GGA-PBEsol predicts that barium calcium zirconium oxide (BaCaZr₂O₆) in P4/mmm, #123 has a ΔEf of -3.3 eV/atom.
GGA-PBE predicts that a sheet of TaS2 (-1.6% biaxial strain in its plane) has a mean density of states in a window of roughly ±0.2 eV centred on EF of 0.735 states/eV per atom, a ΔE vs. the undeformed cell of 8.386 meV/atom and an average in-plane stress (tensile positive) of -2.678 N/m.
GGA-PBEsol predicts that Ga₅P₂As₂Sb in Cm, #8 (-4.5% isotropic strain within the (001) plane) (remark: doubtful: the gap is so narrow that the bands may be crossed or inverted) has a calculated band-gap energy of 0.1 eV.
HSEsol predicts that a two-dimensional crystal of ZrPtSe₂Te₂ (remark: doubtful: the step to a band edge, which was taken from another method's bands, may not hold here) has an ionization potential (IP) of 4.7 eV.
MACE-MPA-0 (machine-learned potential) predicts that Sr2NbTiO6 in P4/mmm has an arithmetic mean of the Voigt and Reuss shear moduli of 90.19 GPa, an E_Hill of 230.5 GPa, a C11 of 331.1 GPa, a C12 of 92.76 GPa, a C13 of 97.52 GPa and a C33 of 318.7 GPa.
GGA-PBEsol predicts that L12 ZnPt₃ in Pm3̄m, #221 has a mean density of states in a window of roughly ±0.2 eV centred on EF of 0.850 states/eV per atom, an average vF of 4.479 10⁵ m/s, an unscreened plasma energy averaged over polarisation directions of 6.466 eV and a directionally averaged resistivity–mean free path product of 6.727 10⁻¹⁶ Ω m².
GGA-PBEsol predicts that Nb₃VC₂N₂ in Cm, #8 (+2% [001] uniaxial strain) has a mean density of states in a window of roughly ±0.2 eV centred on EF of 0.555 states/eV per atom, a ΔE vs. the undeformed cell of 4.597 meV/atom and a uniaxial stress σ (positive in tension) of 7.182 GPa.
GGA-PBEsol gives intermetallic CoAl in P6̄m2, #187 a mean density of states in a window of roughly ±0.2 eV centred on EF of 0.691 states/eV per atom, an average vF of 4.329 10⁵ m/s, a spin polarization near the Fermi level of -10.68 % and a highest spin moment of any atom of 0.637 μ_B.
GGA-PBEsol gives Ba2ZrPbO6 in P4/mmm a lowest q = 0 optical phonon frequency ν_opt (minus sign if imaginary) of 69.04 cm^-1.
LDA gives Ga₂SeS in R3m, #160 a lowest q = 0 optical phonon frequency ν_opt (minus sign if imaginary) of 64.60 cm^-1.
r²SCAN predicts that lead zinc sulfide (PbZnS₂) in R3̄m, #166 (remark: doubtful: it includes the strain energy of another functional's geometry) has a ΔEf of -0.6 eV/atom.
PET-OMat-S (machine-learned potential) predicts that intermetallic MnGa₄ in Im3̄m, #229 (+1.2% isotropic strain within the (001) plane) has a ΔE vs. the undeformed cell of 2.446 meV/atom and an average in-plane normal stress (+ tensile, − compressive) of 1.841 GPa.
GGA-PBEsol gives intermetallic TaW₂Mo in P2/m, #10 (-1% [010] uniaxial strain) a calculated band-gap energy of 0.0 eV.
Stillinger-Weber (force field) predicts that wurtzite CdTe (+0.5% [11̄00] uniaxial strain) (remark: without LO-TO splitting) has a highest phonon wavenumber at q = 0 (without LO–TO splitting) of 170 cm^-1. Measurements on unstrained CdTe (F-43m) find a highest zone-centre phonon of 141 cm⁻¹ (Raman scattering).
PET-MAD-S 1.6 (machine-learned potential) gives Ta₂GaC MAX phase in P6₃/mmc, #194 a cell volume per atom of 14 Å³ per atom.
GGA-PBEsol predicts that chromium niobium nitride (CrNbN₂) in R3̄m, #166 (under 5 GPa) has a relative change in volume ΔV/V0 of -1.621 %.